DFT results

Q: What does revPBE give for WZ indium monophosphide(101̄0) (film 14.6 angstroms in thickness)?
A: The ionization energy is 5.08 eV.
In experiments on InP (F-43m), the ionisation energy is 5.7 eV (photoemission threshold).

Task: estimate the DFT-r2SCAN result for CHgOSn(112̄0) (R3m, no. 160) (film 10.9 angstroms in thickness).
Answer: ionization energy 5.48 eV

Q: What does DFT-PBE give for Ge₂N₂O(010) (Cc, no. 9) (film 10.8 angstroms in thickness)?
A: The ionization energy is 6.70 eV.

Q: What does DFT-PBE give for the (11-20) surface of In3PAs2 (P3m1) (4.3 Å film)?
A: The ionization energy is 5.20 eV.

Q: What does DFT-PBE give for a (010) slab of HfSiO₄ (hafnium(IV) silicate) (Cmmm, no. 65) (film 6.6 angstroms in thickness)?
A: The ionization energy is 7.25 eV.

Q: What does DFT-r2SCAN give for an atomically thin sheet of MoS₂Se₂W (Cm, no. 8) (layer count 1)?
A: The ionization energy is 5.66 eV.

Task: estimate the DFT (LDA) result for the (110) surface of AlB2P3 (Cmc21) (15.5 Å film).
Answer: ionization energy 5.21 eV

Q: What does DFT-PBEsol give for an atomically thin sheet of ordered MoSe₁.₅Te₀.₅ (remark: doubtful)?
A: The ionization energy is 4.97 eV.

Task: estimate the DFT-PBEsol result for the (11-20) surface of TiSiC2 (P3m1) (6.5 Å film).
Answer: ionization energy 4.32 eV

Q: What does PBE0@PBE give for an atomically thin sheet of β-gallium monoselenide (4-layer stack)?
A: The ionization energy is 5.92 eV.
In experiments on GaSe (P-6m2), the ionisation energy is 5.4 eV (ultraviolet photoemission in ultrahigh vacuum).

Q: What does rev-vdW-DF2 give for ordered Hf₀.₅Zr₀.₅O₂(100) (Pmmn, no. 59) (film 7.1 angstroms in thickness)?
A: The ionization energy is 6.15 eV.

Task: estimate the r²SCAN+D3(BJ) result for an atomically thin sheet of BiS₃Sb (Cm, no. 8) (layer count 1) (remark: doubtful).
Answer: ionization energy 6.46 eV